## L12 Ni3Fe in Pm-3m, W substituting for Ni, 1 in 24
PBEsol results
a-axis lattice constant: 3.505 Å
average distance from the dopant site to its 12 nearest neighbors: 2.514 Å
relative variation of the volume per atom: 1.418 %

## LaBiRu2O6 in Imm2
PBEsol+DMFT results
largest screened d-shell local moment in the paramagnetic phase: 0.669 μ_B
largest instantaneous d-shell moment m_inst: 1.386 μ_B

## ZrO2 (zirconia) in P4/nbm
MACE-MPA-0 (machine-learned potential) results
V/N: 12 A^3/atom
measured: ZrO2 (P21/c): volume 11.70 Å³/atom (diffraction)

## SrAl in P63/mmc
PBEsol results
a-axis lattice constant: 4.466 Å
cell parameter along the c axis: 16.57 Å
ρ: 2.660 g/cm3
mean NN distance: 3.001 Å
shortest interatomic distance d_min: 2.578 Å
measured: SrAl (phase not stated): density 2.782 g/cm³ (X-ray density)

## Li3Ba2NbN4(001) in C2/c, d_slab = 19.1 Å
PBEsol results
surface energy per unit area: 0.9 J m-2

## ordered Cd0.5Hg0.5S0.625Te0.375 in Pm, Bi(Te) (site 1 of 3), 1 out of 6
r²SCAN+D3(BJ) results
remark: doubtful: the moment doesn't fit the electron count, so bands are partly filled on this k-mesh
net spin magnetic moment per cell: 0.667 μ_B
maximum site-projected spin moment: 0.174 μ_B

## Pb6SeTe5 in Pmmm, V(Te)^{×} (site 3 of 3), periodic cell with 24 atoms
vdW-DF-cx results
calculated largest spacing between adjacent energy levels near the Fermi level: 0.248 eV
calculated energy of the lowest unoccupied state relative to the highest occupied state: 0.248 eV

## Nb5Ge(010) in Cmmm, d_slab = 13.5 Å
PBEsol results
electron work function: 4.9 eV